DFT results

crystal & symmetry & method & remark & V/N [Å³/atom] & experimental value \\
\hline
SrHfBi4Sb2 & P-4m2 & DFT-LDA & - & 27.9 & - \\
LiSbTe2 & R-3m & DFT (PBEsol) & - & 27.4 & - \\
La2TeSO2 & Aem2 & MACE-MPA-0 (machine-learned potential) & - & 21.5 & - \\
InAlB₄N₆ & Cm, #8 & DFT (PBEsol) & - & 7.9 & - \\
GaAs & - & DFT (r2SCAN) & - & 22.9 & volume = 22.59 Å³/atom (diffraction) \\
Mg2Cd3In3 & P1 & PET-OMat-S (machine-learned potential) & doubtful & 23.9 & - \\
Sr4AlGaTa2O12 & P4/m & DFT (PBEsol) & - & 12.1 & - \\
Fe5Ni & R-3m & DFT (PBE) & - & 13.8 & - \\
Ti₂GaAl & Pmmm, #47 & PET-OMat-S (machine-learned potential) & - & 16.0 & - \\
TaTiRu2 & Pmma & MACE-MPA-0 (machine-learned potential) & - & 15.2 & - \\
HfZrSe₄ & R3̄m, #166 & DFT (PBE) & - & 22.2 & - \\
MgSiO₃ & R3c, #161 & DFT (PBEsol) & - & 8.4 & MgSiO3 (Pbca): volume = 10.41 Å³/atom (diffraction) \\